{"compound": "InGaSe₂ (indium gallium selenide)", "space_group": "I222, orthorhombic", "system": "+3.6% biaxial strain parallel to (001)", "method": "HSE06", "calculated minimum direct band gap [eV]": 0.692}
{"compound": "magnesium orthogermanate", "space_group": "P-3m1, trigonal", "system": "-0.5% biaxial strain parallel to (0001)", "method": "HSE06@PBE", "calculated minimum direct band gap [eV]": 5.139, "experiment": "Mg2GeO4 (spinel, Fd-3m): optical gap = 5.1 eV (film, spectroscopic ellipsometry)"}
{"compound": "hafnium titanate", "space_group": "Pmc2₁, orthorhombic", "method": "HSE06", "calculated minimum direct band gap [eV]": 4.690}
{"compound": "WMoSe₄ (tungsten molybdenum selenide)", "space_group": "P-6m2, hexagonal", "system": "using the WMoS₄ cell parameters", "method": "r²SCAN+rVV10", "calculated minimum direct band gap [eV]": 1.655, "experiment": "unstrained WMoSe4 (alloy, P63/mmc): smallest direct gap = 1.56 eV (optical absorption at room temperature)"}
{"compound": "K₃TaO₈ (potassium tantalum oxide)", "space_group": "I-42m, tetragonal", "system": "-1.5% biaxial strain parallel to (001)", "method": "HSE06@PBE", "calculated minimum direct band gap [eV]": 5.773}
{"compound": "antimony(III) sulfide", "system": "free-standing 2D crystal", "method": "PBEsol", "calculated minimum direct band gap [eV]": 1.271}
{"compound": "InGaS₂ (indium gallium sulfide)", "space_group": "P-6m2, hexagonal", "method": "HSE06@PBE", "calculated minimum direct band gap [eV]": 1.779}
{"compound": "MgZnHgTe₃ (magnesium zinc mercury telluride)", "space_group": "Imm2, orthorhombic", "system": "+2% biaxial strain parallel to (001)", "method": "r2SCAN", "calculated minimum direct band gap [eV]": 1.086}